1. Mg2Y4GeSb3 (Amm2): r2SCAN+rVV10 calculated bandgap energy 0.0 eV
2. Cr5W2(110) (C2/m, No. 12), film thickness 12.0 Å: DFT-PBEsol (remark: doubtful) calculated bandgap energy 0.0 eV
3. Cl6Cs2PbSn (P4/mmm, No. 123): PBE+D3(BJ) calculated bandgap energy 1.2 eV
4. Tl2AlInSe4 (I-42m), (100) surface, 4.0 Å film: HSE06@PBE calculated bandgap energy 1.7 eV
5. PbSSnTe(11-20) (R3m, No. 160), film thickness 6.6 Å: HSEsol calculated bandgap energy 0.8 eV
6. Ag3Au(0001) (P63/mmc, No. 194), film thickness 4.8 Å: PW91 calculated bandgap energy 0.0 eV
7. AlGaInP3(11-20) (P3m1, No. 156), film thickness 7.9 Å: r2SCAN+D3(BJ)-ATM calculated bandgap energy 1.7 eV
8. InN2OP (Cm, No. 8): WC calculated bandgap energy 2.3 eV
9. BaNaP(10-10) (P-62m, No. 189), film thickness 6.8 Å: HSE06@PBE calculated bandgap energy 1.1 eV
10. MgSiN2 (P3m1), (11-20) surface, 9.3 Å film: LAK calculated bandgap energy 2.2 eV; vs measured: bulk MgSiN2 (Pna21): band gap = 5.6 eV (X-ray emission and absorption)
11. ordered AlP0.5As0.5 (P3m1, No. 156): HSEsol calculated bandgap energy 2.4 eV
12. ZrTiO4 (I-4m2), (100) surface, 5.8 Å film: HSE03 calculated bandgap energy 3.9 eV; vs measured: bulk ZrTiO4 (alloy, Pbcn): band gap = 3.65 eV (diffuse reflectance at room temperature)
13. SnSiO4 (I41/amd), (110) surface, 4.6 Å film: HSE06@PBE calculated bandgap energy 3.2 eV
14. ordered NiGe0.5Si0.5(100) (P21, No. 4), film thickness 18.2 Å: DFT (LDA) calculated bandgap energy 0.0 eV
15. D022 Pd3Ta(100), film thickness 7.9 Å: r2SCAN+rVV10 calculated bandgap energy 0.0 eV
16. GaIn2P3(100) (I-4m2, No. 119), film thickness 8.1 Å: HSE06@PBE calculated bandgap energy 1.9 eV